Calculated properties

crystal, symmetry, case, functional, remark, theoretical band gap [eV], expt.
RbScS2, #166, start: r²SCAN, GW (G₀W₀@r²SCAN), -, 3.46, -
MgCr2Ge2, #139, -, DFT-PBE, -, 0.00, -
Pb2CuI5, P3m1, -, hybrid DFT (HSE06), -, 2.00, -
ordered GeTe0.5Se0.5S, #1, -, hybrid DFT (HSE06), -, 2.14, -
MgVIr2, #225, -, DFT-PBEsol, -, 0.00, -
bismoclite (bismuthyl chloride), -, -, DD-r²SCANH with spin-orbit coupling, -, 3.77, band gap = 3.2 eV (indirect)
URh2Si2, #139, -, DFT (r2SCAN), -, 0.00, -
HgInGaS4, I-4, -, hybrid DFT (HSE06), -, 2.38, HgInGaS4 (phase not stated): band gap = 2.3 eV (hexagonal)
scheelite-type potassium tetraoxotechnetate(VII), -, -, hybrid DFT (HSE06), -, 4.77, -
Gd3Ni2B2N3, #139, -, DFT (r2SCAN), -, 0.00, -
BaLaBrF4, #160, -, r²SCAN+D3, -, 5.00, -
Cd3ZnS4, I-42m, -, HSE06+D3, -, 2.42, -
gallium oxide chloride (GaOCl), #129, -, r²SCAN+rVV10, -, 3.07, -
V5Si3, P63/mcm, -, DFT (r2SCAN), -, 0.00, "V5Si3 (I4/mcm): band gap = 0 eV (metallic, no gap)"
Hf2Hg2O, #164, -, hybrid DFT (HSE06), -, 0.00, -
Ho2RuPt, #11, -, DFT (r2SCAN), 4f levels left out, 0.00, -
TlCuSc2Se4, #160, -, DFT (r2SCAN), -, 0.87, -
Sillén X1 phase BaBiO2Br, -, -, r²SCAN+rVV10, -, 3.60, -
ScAlCO, P63mc, -, hybrid DFT (HSE06), -, 2.17, -
Bi(IO3)2Cl, #5, -, hybrid DFT (HSE06), -, 3.84, -
BeIn2S4, #11, -, hybrid DFT (HSE06), -, 2.77, -
CuScTe2, #122, -, hybrid DFT (HSE06), -, 1.85, -
NaCl·H2O, #51, -, hybrid DFT (HSE06), -, 6.57, -
DyCo2B2, I4/mmm, -, DFT (r2SCAN), 4f levels left out, 0.00, -
NaLaSe2, #166, -, hybrid DFT (HSE06), -, 2.81, -
Ta2Sn2C, #166, -, DFT-PBE, -, 0.00, -
cristobalite-type boron arsenate, -, -, hybrid DFT (HSE06), -, 6.88, -
NaAg2TaS4, #121, -, hybrid DFT (HSE06), -, 2.68, -
NdIr2Si2, #139, -, DFT (r2SCAN), 4f levels left out, 0.00, -
alpha-copper(I) gallium oxide, -, -, hybrid DFT (HSE06), -, 2.50, "band gap = 2.55 eV (powder, optical absorption)"
TlHg2TaO6, R-3, -, r²SCAN+rVV10, -, 1.16, -
Li2TiMoO6, R3, -, hybrid DFT (HSE06), -, 3.98, -